Calculated properties

CaCdPH (space group P6$_{3}$mc, hexagonal), neutral missing H atom, periodic cell with 32 atoms
functional: PBEsol
remark: doubtful: the moment doesn't fit the electron count, so bands are partly filled on this k-mesh
computed widest gap in the density of states around E$_{F}$: 0.390 eV
computed E$_{LUMO}$ − E$_{HOMO}$: 0.000 eV

akimotoite (MgSiO$_{3}$), substitutional H on the O site, substitution level 1/42
functional: vdW-DF
computed widest gap in the density of states around E$_{F}$: 4.287 eV
computed E$_{LUMO}$ − E$_{HOMO}$: 1.318 eV
lab value: undoped MgSiO3 (enstatite, Pbca): band gap = 8.8 eV (300 K, normal-incidence specular reflectance)

strontium vanadium oxide (SrV$_{4}$O$_{10}$) (space group P-1, triclinic), substitutional Ru on the vanadium site (site 3 of 4), substitution level 1/8
functional: PBEsol
computed widest gap in the density of states around E$_{F}$: 1.205 eV
computed E$_{LUMO}$ − E$_{HOMO}$: 0.139 eV

rubidium manganese fluoride (Rb$_{2}$MnF$_{5}$) (space group P4/mmm, tetragonal)
functional: r2SCAN+rVV10
computed widest gap in the density of states around E$_{F}$: 1.646 eV
computed E$_{LUMO}$ − E$_{HOMO}$: 1.646 eV

Al$_{3}$BP$_{3}$As (space group Pmm2, orthorhombic)
functional: evGW@r2SCAN
computed widest gap in the density of states around E$_{F}$: 1.367 eV
computed E$_{LUMO}$ − E$_{HOMO}$: 1.367 eV

Sr2Ag2SeTeF2 (space group P4mm), K substituting for Sr (site 1 of 2), 1 in 8
functional: r²SCAN
computed widest gap in the density of states around E$_{F}$: 1.629 eV
computed E$_{LUMO}$ − E$_{HOMO}$: 0.000 eV

strontium gold phosphide (Sr$_{8}$AuP$_{5}$) (space group I-4, tetragonal), substitutional O on the P site (site 2 of 2), substitution level 1/10
functional: HSE06
computed widest gap in the density of states around E$_{F}$: 0.904 eV
computed E$_{LUMO}$ − E$_{HOMO}$: 0.406 eV
net μ$_{spin}$ per cell: 1 μB
largest atomic spin magnetic moment: 0.048 μB

RbKNaSb (space group F-43m), neutral Na vacancy, 32-atom cell
functional: r²SCAN
computed widest gap in the density of states around E$_{F}$: 1.321 eV
computed E$_{LUMO}$ − E$_{HOMO}$: 0.000 eV

ordered In$_{0.25}$Ga$_{0.25}$Al$_{0.5}$Sb (space group I-4, tetragonal), substitutional Pb on the In site, substitution level 1/5
functional: BEEF-vdW
computed widest gap in the density of states around E$_{F}$: 0.369 eV
computed E$_{LUMO}$ − E$_{HOMO}$: 0.000 eV

Cu$_{2}$CdSiS$_{4}$ (space group Pmn2$_{1}$, orthorhombic), substitutional Ge on the Cd site, substitution level 1/4
functional: HSE06
computed widest gap in the density of states around E$_{F}$: 2.447 eV
computed E$_{LUMO}$ − E$_{HOMO}$: 2.447 eV
lab value: undoped Cu2CdSiS4 (wurtz-stannite, Pmn21): band gap = 2.45 eV (300 K, indirect)

Ag$_{4}$Hg$_{2}$Sn$_{2}$S$_{5}$ClSe$_{2}$ (space group Cm, monoclinic), far configuration
functional: HSE06
computed widest gap in the density of states around E$_{F}$: 1.085 eV
computed E$_{LUMO}$ − E$_{HOMO}$: 1.085 eV

1T-PtS$_{2}$
functional: evGW0@PBEsol
computed widest gap in the density of states around E$_{F}$: 1.208 eV
computed E$_{LUMO}$ − E$_{HOMO}$: 1.208 eV
lab value: band gap = 0.7 eV (powder, quoted from Hulliger)